First-principles data

compound & symmetry & case & observed & functional & result \\
\hline
ordered HfS$_{0.5}$Se$_{1.5}$ & #156 & - & - & PBE+D3(BJ) & lowest optical phonon at the zone centre (negative if imaginary) 23.83 cm⁻¹ \\
zincblende beryllium selenide & #216 & [110], [001] shear strain component = +1.5% & unstrained BeSe (F-43m): electronic permittivity = 6.1 & PBEsol & lowest optical phonon at the zone centre (negative if imaginary) 503.9 cm⁻¹; mean electronic relative permittivity 6.122; long-wavelength refractive index (mean over directions) 2.474 \\
ZnSnN2 & R3m & on the lattice of ZnGeN2 & - & PET-MAD-S 1.6+D3(BJ) (machine-learned potential) & lowest optical phonon at the zone centre (negative if imaginary) 70.40 cm⁻¹ \\
rocksalt lithium chloride & - & +2% equibiaxial strain in (001) & unstrained LiCl (Fm-3m): electronic permittivity = 2.75, refractive index = 1.662 (at 589 nm, 298 K) & PBEsol & lowest optical phonon at the zone centre (negative if imaginary) 159.3 cm⁻¹; mean electronic relative permittivity 3.030; long-wavelength refractive index (mean over directions) 1.741; birefringence (extraordinary less ordinary index) -0.007 \\
ordered AlP$_{0.5}$Sb$_{0.5}$ & #156 & 3 GPa & - & PET-MAD-S 1.6 (machine-learned potential) & lowest optical phonon at the zone centre (negative if imaginary) 71.32 cm⁻¹ \\
ordered Ta$_{0.5}$Nb$_{0.5}$C & #25 & - & - & PBEsol & lowest optical phonon at the zone centre (negative if imaginary) 109.4 cm⁻¹ \\
cristobalite-like boron arsenate & - & +3% [110] uniaxial strain, lateral dimensions fixed & - & PBE & lowest optical phonon at the zone centre (negative if imaginary) 186.7 cm⁻¹ \\
stibiocolumbite (SbNbO$_4$) & - & -0.5% equibiaxial strain in (001) & unstrained SbNbO4 (stibiocolumbite, Pna21): refractive index = 2.3977 (single crystal, at 589 nm, least principal value) & r2SCAN & lowest optical phonon at the zone centre (negative if imaginary) 47.73 cm⁻¹; mean electronic relative permittivity 5.684; long-wavelength refractive index (mean over directions) 2.384 \\
MgCdZn$_3$O$_5$ & #160 & - & - & PBE & lowest optical phonon at the zone centre (negative if imaginary) 39.06 cm⁻¹ \\
CoFe & #221 & under uniaxial strain of +2% in the [111] direction & - & PBEsol & lowest optical phonon at the zone centre (negative if imaginary) 233.3 cm⁻¹ \\
Mn3Fe5 & Im-3m & - & - & PET-OMat-S (machine-learned potential) & lowest optical phonon at the zone centre (negative if imaginary) 163.6 cm⁻¹ \\
Al$_3$PAs$_2$ & #156 & - & - & PBEsol & lowest optical phonon at the zone centre (negative if imaginary) 65.32 cm⁻¹; mean electronic relative permittivity 9.108; long-wavelength refractive index (mean over directions) 3.018; birefringence (extraordinary less ordinary index) -0.002 \\